Calculated properties

At the r2SCAN+rVV10 level, K$_2$SbCl$_5$ [P2$_1$/c] shows an elastic shear modulus of 8.4 GPa, a modulus of elasticity of 21.8 GPa, a Poisson ratio of 0.30, a D$_{calc}$ of 2.81 g/cm3, a K of 18.0 GPa and a universal elastic anisotropy index of 0.66.

According to r2SCAN meta-GGA, La3Co2Sn4 [C2/m] has an elastic shear modulus of 37.0 GPa, a modulus of elasticity of 93.7 GPa, a Poisson ratio of 0.27, a D$_{calc}$ of 7.20 g/cm3, a K of 65.7 GPa and a universal elastic anisotropy index of 0.96.

At the r2SCAN meta-GGA level, BaCaAg4 [P6/mmm] shows an elastic shear modulus of 17.4 GPa, a modulus of elasticity of 46.0 GPa, a Poisson ratio of 0.32, a D$_{calc}$ of 6.38 g/cm3, a K of 41.4 GPa and a universal elastic anisotropy index of 0.24.

According to r2SCAN+rVV10, NbS$_4$I [C2/c] has an elastic shear modulus of 8.9 GPa, a modulus of elasticity of 23.6 GPa, a Poisson ratio of 0.32, a D$_{calc}$ of 3.73 g/cm3, a K of 16.2 GPa and a universal elastic anisotropy index of 29.

According to r2SCAN meta-GGA, PtAg$_2$Zn$_5$ [I4/mmm] has an elastic shear modulus of 34.8 GPa, a modulus of elasticity of 95.5 GPa, a Poisson ratio of 0.37, a D$_{calc}$ of 10.4 g/cm3, a K of 124 GPa and a universal elastic anisotropy index of 3.7.

At the r2SCAN+U level, ZnNiF4 [Cmmm] shows an elastic shear modulus of 40.6 GPa, a modulus of elasticity of 110 GPa, a Poisson ratio of 0.35, a D$_{calc}$ of 4.88 g/cm3, a K of 120 GPa and a universal elastic anisotropy index of 2.2.

At the r2SCAN meta-GGA level, Ca2Fe2Si2N [C2/m] shows an elastic shear modulus of 61.4 GPa, a modulus of elasticity of 149 GPa, a Poisson ratio of 0.21, a D$_{calc}$ of 3.87 g/cm3, a K of 86.6 GPa and a universal elastic anisotropy index of 0.32.

According to r2SCAN meta-GGA, MgRuIr2Ga4 [R-3m] has an elastic shear modulus of 56.2 GPa, a modulus of elasticity of 152 GPa, a Poisson ratio of 0.36, a D$_{calc}$ of 11.5 g/cm3, a K of 178 GPa and a universal elastic anisotropy index of 1.2.

At the r2SCAN meta-GGA level, NiIr3 [P4/mmm] shows an elastic shear modulus of 194 GPa, a modulus of elasticity of 484 GPa, a Poisson ratio of 0.25, a D$_{calc}$ of 19.8 g/cm3, a K of 322 GPa and a universal elastic anisotropy index of 0.38.

According to r2SCAN+rVV10, LaBiOTe2 [P4/nmm] has an elastic shear modulus of 17.4 GPa, a modulus of elasticity of 47.2 GPa, a Poisson ratio of 0.36, a D$_{calc}$ of 7.08 g/cm3, a K of 52.0 GPa and a universal elastic anisotropy index of 9.0.

At the r2SCAN meta-GGA level, LiAgIn$_2$S$_4$ [I-4] shows an elastic shear modulus of 16.3 GPa, a modulus of elasticity of 44.0 GPa, a Poisson ratio of 0.35, a D$_{calc}$ of 4.13 g/cm3, a K of 47.7 GPa and a universal elastic anisotropy index of 1.2.

According to r2SCAN meta-GGA, Mn2Ge [P-62m] has an elastic shear modulus of 63.3 GPa, a modulus of elasticity of 162 GPa, a Poisson ratio of 0.28, a D$_{calc}$ of 7.16 g/cm3, a K of 122 GPa and a universal elastic anisotropy index of 1.4.

According to r2SCAN+rVV10, Ba$_3$Mg$_2$Sb$_4$ [C2/m] has an elastic shear modulus of 21.8 GPa, a modulus of elasticity of 54.5 GPa, a Poisson ratio of 0.25, a D$_{calc}$ of 4.98 g/cm3, a K of 36.0 GPa and a universal elastic anisotropy index of 0.38.

At the r2SCAN meta-GGA level, YCu3Se3 [R-3] shows an elastic shear modulus of 26.6 GPa, a modulus of elasticity of 70.6 GPa, a Poisson ratio of 0.33, a D$_{calc}$ of 6.21 g/cm3, a K of 67.3 GPa and a universal elastic anisotropy index of 1.2. In the lab, YCu3Se3 (trigonal, P-3) shows a density of 5.8 g/cm³ (X-ray).

According to r2SCAN meta-GGA, Hf$_3$C$_2$ [R-3m] has an elastic shear modulus of 79.5 GPa, a modulus of elasticity of 207 GPa, a Poisson ratio of 0.30, a D$_{calc}$ of 12.5 g/cm3, a K of 171 GPa and a universal elastic anisotropy index of 4.8.

At the r2SCAN meta-GGA level, Sc$_4$MgRuGa$_2$ [R-3m] shows an elastic shear modulus of 43.6 GPa, a modulus of elasticity of 112 GPa, a Poisson ratio of 0.29, a D$_{calc}$ of 4.91 g/cm3, a K of 87.0 GPa and a universal elastic anisotropy index of 1.4.

At the r2SCAN+U level, Mg3Ti4(PO4)6 [P-1] shows an elastic shear modulus of 61.7 GPa, a modulus of elasticity of 157 GPa, a Poisson ratio of 0.27, a D$_{calc}$ of 3.31 g/cm3, a K of 114 GPa and a universal elastic anisotropy index of 0.48.

At the r2SCAN meta-GGA level, HoRu2Si2 [I4/mmm] shows an elastic shear modulus of 86.8 GPa, a modulus of elasticity of 222 GPa, a Poisson ratio of 0.28, a D$_{calc}$ of 8.58 g/cm3, a K of 164 GPa and a universal elastic anisotropy index of 0.22.

According to r2SCAN meta-GGA, Ta$_3$W$_2$Cr [Cmmm] has an elastic shear modulus of 79.6 GPa, a modulus of elasticity of 212 GPa, a Poisson ratio of 0.33, a D$_{calc}$ of 16.4 g/cm3, a K of 206 GPa and a universal elastic anisotropy index of 0.21.

At the r2SCAN+rVV10 level, MoO$_3$-II [P2$_1$/m] shows an elastic shear modulus of 49.1 GPa, a modulus of elasticity of 116 GPa, a Poisson ratio of 0.18, a D$_{calc}$ of 4.84 g/cm3, a K of 41.2 GPa and a universal elastic anisotropy index of 2.8. Experimentally, MoO3 (molybdite, Pnma) has a density of 4.72 g/cm³.

At the r2SCAN meta-GGA level, BaSrAu$_4$ [P6/mmm] shows an elastic shear modulus of 18.5 GPa, a modulus of elasticity of 50.0 GPa, a Poisson ratio of 0.35, a D$_{calc}$ of 10.4 g/cm3, a K of 49.3 GPa and a universal elastic anisotropy index of 0.68.

At the r2SCAN meta-GGA level, LaCo$_2$In$_5$ [Immm] shows an elastic shear modulus of 34.7 GPa, a modulus of elasticity of 89.0 GPa, a Poisson ratio of 0.28, a D$_{calc}$ of 7.92 g/cm3, a K of 68.3 GPa and a universal elastic anisotropy index of 0.33.

According to r2SCAN meta-GGA, InS [R3m] has an elastic shear modulus of 16.4 GPa, a modulus of elasticity of 40.3 GPa, a Poisson ratio of 0.23, a D$_{calc}$ of 5.04 g/cm3, a K of 18.0 GPa and a universal elastic anisotropy index of 1.9. As measured, InS (Pnnm) has a density of 5.18 g/cm³.

At the r2SCAN+rVV10 level, Al$_2$Si$_2$O$_5$(OH)$_4$ [Cc] shows an elastic shear modulus of 26.0 GPa, a modulus of elasticity of 67.7 GPa, a Poisson ratio of 0.30, a D$_{calc}$ of 2.66 g/cm3, a K of 51.4 GPa and a universal elastic anisotropy index of 10. Experiment gives it a density of 2.602 g/cm³ (nacrite, X-ray density). Experiment gives Al2Si2O5(OH)4 (P1) a bulk modulus of 66.39 GPa (powder, synchrotron X-ray diffraction in a diamond anvil cell to 3 GPa). Experiment gives Al2Si2O5(OH)4 (kaolinite, P1) a shear modulus of 19.7 GPa, a Young's modulus of 51.97 GPa and a Poisson's ratio of 0.319.